We ran r2SCAN+D3(BJ) on S substituting for F (site 1 of 3) in MgAu2F8 (space group C2/m) (1 in 24) and found that its substitution energy is 3.7 eV. We ran PET-OMat-S (machine-learned potential) on a neutral H interstitial in Ca2PdIn (space group P4/mmm) (32-atom cell, from the pure elements) (remark: doubtful: it relaxed to a cell whose proportions differ from the given one's by over 8%) and found that its formation energy is -0.4 eV. When the tetragonal TiNbPdZn (110) surface (space group P4mm) (4.0 Å thin film) is calculated with MVS (remark: doubtful), the density of states within about 0.2 eV of the Fermi level is 0.921 states/eV per atom. We ran r2SCAN+D3(BJ)-ATM on neutral antisite zirconium on the zinc sublattice (ZrZn) in tetragonal Zr₄ZnGa (space group P4/mcc) (24-atom cell, chemical potentials of the pure elements) (remark: doubtful: it includes the strain energy of another functional's geometry) and found that its formation energy is 1.0 eV. When TiPt2Al (space group P4/mmm) is calculated with r2SCAN+SOC, the density of states within about 0.2 eV of the Fermi level is 0.666 states/eV per atom and the mean Fermi velocity is 3.546 10⁵ m/s. We ran DFT-PBEsol on tetragonal Co₂CuAl₄ (space group I4/mmm) and found that its elastic constant C33 is 160.1 GPa, its elastic constant C44 is 62.08 GPa, its Poisson's ratio (Hill average) is 0.288, its longitudinal speed of sound in a polycrystal is 6.135 km/s, its transverse speed of sound in a polycrystal is 3.346 km/s and its elastic Debye temperature is 468.9 K. We ran DFT-r2SCAN on Y2BiO2 (space group I4/mmm) and found that its density of states within about 0.4 eV of the Fermi level is 0.118 states/eV per atom. We ran HSEsol on the tetragonal Sc₄AgZn₅ (110) surface (space group P4/mmm) (9.3 Å thin film) and found that its work function is 3.9 eV. When orthorhombic copper germanate is calculated with N12 (remark: not the ground state), the largest spin moment on one atom is 0.591 μB. We ran DFT-r2SCAN on NbWAl6 (space group C2/m) and found that its lattice constant a is 9.214 Å, its lattice constant b is 3.852 Å and its lattice constant c is 7.550 Å. When a neutral O interstitial in Cd5HgSe4Te2 (space group P3m1) (36-atom cell, from the pure elements) is calculated with DFT-HSE06 (remark: doubtful: it includes the strain energy of another functional's geometry), the formation energy is 0.2 eV. When an aluminum atom occupying a gallium lattice site (AlGa) (site 1 of 3) in tetragonal Ca₄MgGa₃ (space group P4/mmm) (site fraction 1/12) is calculated with r2SCAN+SOC, the density of states within about 0.4 eV of the Fermi level is 0.437 states/eV per atom. We ran DFT-HSE06 on In3Ga2N5 (space group Imm2) and found that its lattice constant a is 3.371 Å, its lattice constant b is 16.90 Å and its lattice constant c is 4.811 Å. When Ca substituting for Sr in rock-salt SrO (space group Fm-3m) (1 in 16) is calculated with WC, the theoretical widest gap near the Fermi level is 3.195 eV and the theoretical gap between filled and empty levels is 3.195 eV. Measurements on undoped SrO (Fm-3m) find a band gap of 5.7 eV. We ran DFT-PBEsol on W2MoPd (space group P4/nmm) and found that its volume is 15 Å³ per atom. We ran DFT-HSE06 on the (110) surface of PbSnSTe (space group P21/m) (11.0 Å film) and found that its electron affinity is 3.3 eV. We ran DFT-PBEsol on a neutral native manganese interstitial (Mnᵢ) in tetragonal Sc₂TiMnSi₂ (space group P4̄m2) (24-site supercell) (remark: doubtful) and found that its largest shift of a host atom is 0.254 Å. When the orthorhombic Sc₅As₄Se (010) surface (space group Immm) (5.4 Å thin film) is calculated with rev-vdW-DF2, the density of states within about 0.2 eV of the Fermi level is 0.386 states/eV per atom. We ran DFT-PBEsol on the orthorhombic Al₂B₃As₃Sb₂ (010) surface (space group Imm2) (3.7 Å thin film) (remark: doubtful: the cells may differ in a second way, such as a distortion that only some of them made, so their differences needn't come from the stated change) and found that its surface energy is 0.6 J/m². When Pd substituting for Rh in LiRhGa2 (space group Fm-3m) (1 in 8) is calculated with r2SCAN+rVV10, the substitution energy is 0.2 eV. We ran LAK on RbKGe2H6 (space group Pm) and found that its volume is 18 Å³ per atom. We ran DFT-PBEsol on the orthorhombic Ta₃Mo (010) surface (space group Immm) (4.6 Å thin film) and found that its density of states within about 0.2 eV of the Fermi level is 1.196 states/eV per atom. When Hf substituting for Sc in ScNiZn4 (space group Pmma) (1 in 4) is calculated with AM05, the density of states within about 0.4 eV of the Fermi level is 0.480 states/eV per atom. When a (001) film of Pt₆Cu₅Sb (slab thickness of about 12 Å, indexed in the ordered cell, Cu atoms nearest the surface replaced with Ag) is calculated with DFT-PBEsol, the theoretical band gap is 0.0 eV.